Computed values

[r2SCAN] tetragonal TaNbC2 (space group P-4m2, No. 115): theoretical electronic band gap = 0.00 eV
[GFN1-xTB (tight binding)] zinc-blende BP (space group F-43m): E − EWZ = -18.70 meV/atom
[rSCAN] tetragonal YAg2 (space group I4/mmm, No. 139): density of states N(E) averaged over approximately EF ± 0.2 eV = 0.377 states/eV per atom, mean magnitude of the group velocity on the Fermi surface = 6.073 10⁵ m/s
[PBEsol] rock-salt scandium monoantimonide (space group Fm-3m, No. 225): length of lattice vector a = 5.809 angstrom, crystallographic density Dx = 5.649 g/cm^3, mean nearest-neighbor separation = 2.905 angstrom, min. Sc–1NN distance = 2.905 angstrom, longest Sc bond length in the first coordination shell = 2.905 angstrom; vs measured: a = 5.834 Å (295 K, powder X-ray diffraction)
[HSE06@PBE] zinc-blende gallium monophosphide, (001) in-plane biaxial strain of -0.8%: theoretical electronic band gap = 2.17 eV; vs measured: unstrained GaP (F-43m): band gap = 2.27 eV
[r2SCAN] L12 scandium trialuminide, (111) in-plane biaxial strain of +2.4%: volume per atom = 17.7 Å^3/atom
[PBEsol] Mo2TaC2N (space group P-3m1), on the lattice of Hf2TaC2N: density of states N(E) averaged over approximately EF ± 0.2 eV = 0.589 states/eV per atom, intraband plasma frequency ωp (isotropic average) = 5.242 eV, basal-plane Drude plasma energy ħω_p = 5.713 eV, c-axis Drude plasma frequency = 4.142 eV, orientationally averaged ρλ figure of merit = 8.733 10⁻¹⁶ Ω m², (ρλ)_ab = 7.324 10⁻¹⁶ Ω m²
[GLLB-SC] cubic barium difluoride: theoretical electronic band gap = 12.68 eV; vs measured: band gap = 10.59 eV (fluorite, low temperature)
[r2SCAN] tetragonal In2Ni (space group I4/mcm, No. 140): volume per atom = 18.5 Å^3/atom
[MACE-MPA-0 (machine-learned potential)] hexagonal Hf2RuC (space group P63/mmc, No. 194) (remark: without LO-TO splitting): highest phonon wavenumber at q = 0 (without LO–TO splitting) = 457 1/cm
[PET-OMAD-S (machine-learned potential)] rock-salt TiN (space group Fm-3m), +2.4% uniaxial strain along [111], other dimensions held: strain energy Es = 7.578 meV/atom, uniaxial tensile stress (negative in compression) = 10.49 GPa
[WC] AlCoCu2 (space group P4mm): net magnetization = 0.01 Bohr magnetons per atom
[optB88-vdW] cubic CsIn (space group Fd-3m, No. 227): mean magnitude of the group velocity on the Fermi surface = 3.291 10⁵ m/s
[r2SCAN] hexagonal Li3P (space group P63/mmc) (remark: doubtful): length of lattice vector a = 4.214 angstrom, mean nearest-neighbor separation = 2.463 angstrom; vs measured: a = 4.254 Å (293 K, powder X-ray diffraction)
[PET-OMAD-S (machine-learned potential)] ScPb3S4 (space group Pm-3m): formation enthalpy = -0.76 eV/atom
[HSE06@PBE] Be2SeS (space group P-4m2), 4 + 4 superlattice: theoretical electronic band gap = 3.34 eV
[PBEsol] cubic Sr6SnPbO2 (space group Fm-3m, No. 225): crystallographic density Dx = 5.492 g/cm^3, mean nearest-neighbor separation = 2.768 angstrom, length of lattice vector a = 10.22 angstrom, Pb–neighbour distance averaged over the 12 closest atoms = 3.615 angstrom, Sn–neighbour distance averaged over the 12 closest atoms = 3.615 angstrom
[PET-OMat-S (machine-learned potential)] tetragonal Ga2AlPSb2 (space group I-4m2, No. 119): second-order elastic constant C44 = 40.34 GPa, Poisson's ratio νH in the Hill approximation = 0.242, estimated Vickers hardness (empirical correlation) = 4.931 GPa, aggregate compressional wave velocity VP = 4.599 km/s, polycrystalline shear wave velocity = 2.682 km/s, θD from the mean sound velocity = 295.7 K
[PBEsol] B1 caesium iodide (remark: without LO-TO splitting): highest phonon wavenumber at q = 0 (without LO–TO splitting) = 62 1/cm; vs measured: CsI (Pm-3m): highest zone-centre phonon = 63.71 cm⁻¹ (measured phonon dispersion)
[PBEsol] hcp Cd (space group P63/mmc), +1.5% shear strain between [0001] and [11-20] (remark: without LO-TO splitting): highest phonon wavenumber at q = 0 (without LO–TO splitting) = 104 1/cm
[PBE] tetragonal zirconium titanate (space group I-4m2, No. 119): volume per atom = 13.1 Å^3/atom
[r2SCAN] Au2S (space group Pn-3m), +2% biaxial strain in the (001) plane: strain energy Es = 1.269 meV/atom, average in-plane stress (tensile positive) = 0.436 GPa
[PBEsol] cubic lanthanum hexaboride (space group Pm-3m, No. 221), (001) in-plane biaxial strain of -1.6%: volume per atom = 9.8 Å^3/atom; vs measured: unstrained LaB6 (Pm-3m): volume = 10.26 Å³/atom (diffraction)
[TPSS] monoclinic silicon(IV) oxide (space group Cc, No. 9), at 9 gigapascals: theoretical lowest direct band-gap energy E_dir = 6.633 eV; vs measured: SiO2 (P42/mnm) at ambient pressure: optical gap = 8.75 eV (single crystal, 290 K, optical absorption threshold)